| formula | space group | system | method | remark | result | experimental value |
|---|---|---|---|---|---|---|
| ScNb3Re2 | Imm2 | - | RPBE | - | density of electronic states g(E) within roughly 0.4 eV on either side of the Fermi level 0.573 states/eV per atom | - |
| Pt1 Ru2 (010) surface | Immm | 3.8 Å slab | DFT-PBE | - | workfunction 5.2 eV | - |
| m-hafnium dioxide | - | - | SevenNet-0 (machine-learned potential) | - | V/N 12 Å³/atom | volume = 11.53 Å³/atom (diffraction) |
| ordered Sn$_{0.5}$Ge$_{0.5}$Se$_{2}$ | P2/m | two-dimensional crystal, 1L | PBE+D3(BJ) | - | E$_{f}$ -0.2 eV atom⁻¹ | - |
| Al6 Co1 Ni1 Ru4 | Cmmm | - | DFT-r2SCAN | doubtful | density of electronic states g(E) within roughly 0.4 eV on either side of the Fermi level 0.420 states/eV per atom; spin polarization near the Fermi level -19.38 % | - |
| ordered Sn$_{0.5}$Si$_{0.5}$O$_{2}$ | Pmn2$_{1}$ | - | DFT-r2SCAN | - | theoretical electronic band gap 2.4 eV | - |
| InGaAlP3 | P3m1 | - | PET-OMAD-S+D3(BJ) (machine-learned potential) | - | lowest ω$_{opt}$(Γ) (< 0 if imaginary) 49.91 1/cm | - |
| rubidium fluoroborate (RbBF$_{4}$) | Cmcm | - | DFT-HSE06 | - | theoretical maximum bandgap in the neighbourhood of the Fermi energy 9.745 eV; theoretical energy gap between occupied and unoccupied states 9.745 eV | - |